DFT results

ZnNi$_{8}$Si$_{2}$ (space group No. 12) | r²SCAN | V/N 10.8 Å^3/atom
PaNa$_{2}$Br$_{6}$ (space group No. 163) | r2SCAN+rVV10 | V/N 32.1 Å^3/atom
Ga$_{4}$Ag$_{8}$Sr (space group No. 139) | r²SCAN | V/N 18.2 Å^3/atom
La4Mg3Ag (space group P4/mmm) | r²SCAN | V/N 30.5 Å^3/atom
La$_{5}$AsTe$_{5}$ (space group No. 12) | r2SCAN+rVV10 | V/N 35.6 Å^3/atom
Rb$_{2}$NaCmBr$_{6}$ (space group No. 225) | r2SCAN+rVV10 | V/N 35.6 Å^3/atom
ScAl (space group P4/mmm) | r²SCAN | V/N 19.4 Å^3/atom
TiCu$_{3}$NaTe$_{4}$ (space group No. 215) | r2SCAN+rVV10 | V/N 26.7 Å^3/atom
HgK$_{2}$BrCl$_{3}$ (space group No. 166) | r2SCAN+rVV10 | V/N 32.6 Å^3/atom
Sn$_{4}$AuCs$_{3}$ (space group No. 59) | r²SCAN | V/N 43.9 Å^3/atom
GaAu$_{3}$Cu$_{12}$ (space group No. 123) | r²SCAN | V/N 12.8 Å^3/atom
OsSbSe (space group No. 14) | r²SCAN | V/N 20.2 Å^3/atom
C$_{14}$H$_{21}$BrO$_{3}$ (space group No. 4) | r2SCAN+rVV10 | V/N 7.9 Å^3/atom
GaNi$_{14}$Hf (space group No. 123) | r²SCAN | V/N 11.2 Å^3/atom
CdCaO$_{2}$ (space group No. 123) | r²SCAN | V/N 13.3 Å^3/atom
In$_{2}$Ni$_{3}$Mg$_{2}$ (space group No. 160) | r²SCAN | V/N 16.1 Å^3/atom
MgIn2Ga2 (space group P4/mbm) | r²SCAN | V/N 22.0 Å^3/atom
Pa$_{3}$ScK$_{4}$Te$_{8}$ (space group No. 166) | r2SCAN+rVV10 | V/N 34.5 Å^3/atom
ZrTeS (space group No. 12) | r2SCAN+rVV10 | V/N 27.4 Å^3/atom
Cs5AlH8 (space group I-4) | r2SCAN+rVV10 | V/N 28.3 Å^3/atom
GaTlLi$_{2}$Se$_{4}$ (space group No. 82) | r2SCAN+rVV10 | V/N 24.9 Å^3/atom
AlGa$_{2}$La$_{8}$ (space group No. 71) | r²SCAN | V/N 30.7 Å^3/atom
AlSc$_{3}$Ge$_{2}$ (space group No. 71) | r²SCAN | V/N 19.2 Å^3/atom
W$_{2}$ZrO$_{8}$ (space group No. 164) | r2SCAN+rVV10 | V/N 15.1 Å^3/atom; vs experiment: W2ZrO8 (P213): volume 17.44 Å³/atom (diffraction)
Y8NiAg2 (space group Cm) | r²SCAN | V/N 28.0 Å^3/atom
TiNbTe4 (space group P2/m) | r2SCAN+rVV10 | V/N 27.9 Å^3/atom
PuAgBaO$_{5}$ (space group No. 15) | r²SCAN | V/N 17.6 Å^3/atom
AlKRb$_{2}$As$_{2}$ (space group No. 72) | r2SCAN+rVV10 | V/N 31.9 Å^3/atom
C$_{24}$H$_{28}$EuLiN$_{8}$S$_{4}$ (space group No. 5) | r2SCAN+rVV10 | V/N 10.8 Å^3/atom
LaPdAuGa2 (space group P4/nmm) | r²SCAN | V/N 20.2 Å^3/atom
Hg$_{4}$SiSe$_{6}$ (space group No. 9) | r2SCAN+rVV10 | V/N 26.3 Å^3/atom; vs experiment: volume 25.87 Å³/atom (diffraction)
AgCoF4 (space group Cmmm) | r2SCAN+U | V/N 13.8 Å^3/atom